Computed values

formula, space group, case, method, theoretical bandgap [eV], observed
K2SrCd2Te4, C2/m, "-2.4% biaxial strain in the (010) plane, other dimensions held", mBJ, 2.1, -
W3MoO12, I4mm, +1% biaxial strain in the (110) plane, evGW0@PBEsol, 1.4, -
CaAu2GeS2Se2, C2, -, PBE0, 2.6, -
SnBr2 (tin(II) bromide), Pnma, -3% uniaxial strain along [001], r²SCAN+rVV10, 2.6, "unstrained SnBr2 (Pnma): band gap 3.4 eV (powder, 300 K, diffuse reflectance)"
In2Ga3As5, Imm2, -, revPBE0, 1.4, "Ga0.6In0.4As (alloy, F-43m): band gap 0.9 eV (polycrystal, direct, n-type, extrapolated to 0 K, optical absorption)"
Cu4In2Al2S6TeSe, P1, at 1.5 GPa, r²SCAN0, 2.9, -
HfTaSnSe6, P3m1, -, MS2, 0.0, -
LiGe2, R-3m, +3% uniaxial strain along [0001], HSE06, 0.0, -
AuGaSe2, Ibam, -, sX-LDA, 1.4, -
VAu3, Pm-3m, spins tetrahedral, PBEsol, 0.0, -
C5H6N2O5, P-1, at 6 GPa, vdW-DF3-opt2, 2.3, -
Pt5Cu2Al7, Cmmm, "-2.4% biaxial strain in the (001) plane, other dimensions held", PBEsol, 0.0, -
Ti3TaAl2N2, P-3m1, "-1.5% uniaxial strain along [11-20], other dimensions held", MS1, 0.0, -
Pb2ZnSSe2, Cmc21, -, evGW0@r²SCAN, 1.7, -
ScRhSnAl4, P4/mmm, +1% biaxial strain in the (100) plane, HISS, 0.0, -
C4H8I4Sn, P-421c, at 6 GPa, HSE06+D3(BJ), 3.8, -